DFT results

MgZrAu [P-62m] / SevenNet-l3i5 (machine-learned potential) (remark: without LO-TO splitting) / top zone-centre optical mode: 290 cm⁻¹
W2GaC [R-3m] / HSE12s (remark: without LO-TO splitting) / top zone-centre optical mode: 695 cm⁻¹
Pb4SnSe3Te2 [R3m] / PET-OMat-S (machine-learned potential) (remark: without LO-TO splitting) / top zone-centre optical mode: 144 cm⁻¹
NbSi2O6 [P-31m] / MACE-MPA-0 (machine-learned potential) (remark: without LO-TO splitting) / top zone-centre optical mode: 748 cm⁻¹
CsNa2AgO2 [I4/mmm] / PBEsol (remark: without LO-TO splitting) / top zone-centre optical mode: 511 cm⁻¹
Mg2Hg2STe3 [R3m] / SevenNet-l3i5 (machine-learned potential) (remark: without LO-TO splitting) / top zone-centre optical mode: 318 cm⁻¹
NbMnRuGa [F-43m] / r²SCAN+rVV10 (remark: doubtful; without LO-TO splitting) / top zone-centre optical mode: 235 cm⁻¹
C9H6FeO8 [P-1], at 1.5 GPa / HSE06+D3(BJ) (remark: without LO-TO splitting) / top zone-centre optical mode: 3232 cm⁻¹
Pb2Hg2SeTe3 [P-4m2] / PET-OMAD-S (machine-learned potential) (remark: without LO-TO splitting) / top zone-centre optical mode: 144 cm⁻¹
Mg3CdZnSeTe4 [Cm] / r2SCAN (remark: without LO-TO splitting) / top zone-centre optical mode: 279 cm⁻¹
Ta3Co7MoAl [P3m1] / EAM (force field) (remark: without LO-TO splitting) / top zone-centre optical mode: 387 cm⁻¹
MgTaPd6 [P4/mmm] / HSE06 (remark: without LO-TO splitting) / top zone-centre optical mode: 240 cm⁻¹
Hf4GaS8 [F-43m] / PET-OMat-S (machine-learned potential) (remark: without LO-TO splitting) / top zone-centre optical mode: 323 cm⁻¹
Ga2Al4N3P3 [Cm] / PET-OMAD-S (machine-learned potential) (remark: without LO-TO splitting) / top zone-centre optical mode: 690 cm⁻¹
MnPtPd2 [P4/mmm] / PBEsol (remark: without LO-TO splitting) / top zone-centre optical mode: 229 cm⁻¹
PtAg5 [C2/m] / EAM (force field) (remark: without LO-TO splitting) / top zone-centre optical mode: 188 cm⁻¹
ZnTiCl6 [Fm-3m] / PET-MAD-S 1.6 (machine-learned potential) (remark: without LO-TO splitting) / top zone-centre optical mode: 379 cm⁻¹
CaAg6Ge2 [P4/mmm] / PBEsol (remark: without LO-TO splitting) / top zone-centre optical mode: 255 cm⁻¹
Fe7Pt [Cmmm] / MACE-MPA-0 (machine-learned potential) (remark: without LO-TO splitting) / top zone-centre optical mode: 257 cm⁻¹
Fe2CoPd [I4/mmm] / EAM (force field) (remark: without LO-TO splitting) / top zone-centre optical mode: 258 cm⁻¹
magnesium metagermanate [P4mm] / SevenNet-l3i5+D3(BJ) (machine-learned potential) (remark: without LO-TO splitting) / top zone-centre optical mode: 758 cm⁻¹; vs expt.: MgGeO3 (R-3): highest zone-centre phonon = 722 cm⁻¹ (powder, Raman and infrared spectroscopy)
K2PdZn2Cl8 [C2/m] / r2SCAN (remark: doubtful: it relaxed to a cell whose proportions differ from the given one's by over 8%; without LO-TO splitting) / top zone-centre optical mode: 388 cm⁻¹
HfAgSiAs [P4/nmm] / MACE-MPA-0 (machine-learned potential) (remark: without LO-TO splitting) / top zone-centre optical mode: 284 cm⁻¹
CeIrAl4Ga2 [P4/mmm] / r2SCAN (remark: without LO-TO splitting) / top zone-centre optical mode: 360 cm⁻¹